Calculated properties

TaMoIr2Co4 (Amm2) | DFT (PBEsol) (remark: without LO-TO splitting) | ω_max(Γ) 283 cm⁻¹
Mo3Se3S2Te (Cm) | rev-vdW-DF2 | hole effective mass mh* harmonically averaged over directions 0.963 mₑ
KLaBr4 (P4/mmm) | BEEF-vdW | formation energy from the elements -2.1 eV per atom
BaAg2GeSe4 (I-42m) | mBEEF | formation energy from the elements -0.8 eV per atom
CaInVF6 (P312), uniaxial strain ∥ [0001]: -1% | HSE06 hybrid DFT | lattice parameter a 5.762 Å | lattice parameter c 5.731 Å | crystal density 3.223 g cm⁻³ | average nearest-neighbour interatomic distance 2.084 Å | minimum first-shell distance around V 1.953 Å | first-shell V bond distance (max.) 1.953 Å
ZrZnPbAl (Pmmm), (001) biaxial strain, ε = -0.8% | GAM | cell volume per atom 20 Å³/atom
Nb2Sn3S10 (C2/m), shear strain of +4.5% between the [010] and [100] directions | r²SCAN+rVV10+SOC | calculated min. direct gap 0.562 eV
C18H10Cl2O2S2 (P-1), at p = 4.5 GPa | GW (G0W0 from HSE06) | calculated min. direct gap 2.803 eV [measured: C18H10Cl2O2S2 (P-1) at ambient pressure: optical gap = 2.08 eV (295 K, optical spectroscopy)]
La3Ru2Ge3 (C2/m), at the lattice parameters of La3Ru2Sn3 | r2SCAN meta-GGA | bulk modulus B0 42 GPa
Li2CrBr4 (C2/m), on the lattice of Li2CrCl4 | HSE06 hybrid DFT | maximum local spin moment 3.713 μ_B
WFe2Ni (P4/mmm), +1.6% (001) biaxial strain, out-of-plane dimension fixed | DFT-LDA | net magnetic moment μ 0.0 μ_B/atom
PbMn4Se2Te3 (I-4m2), on the lattice of PbCd4Se2Te3 | DFT (PBEsol) | maximum local spin moment 4.389 μ_B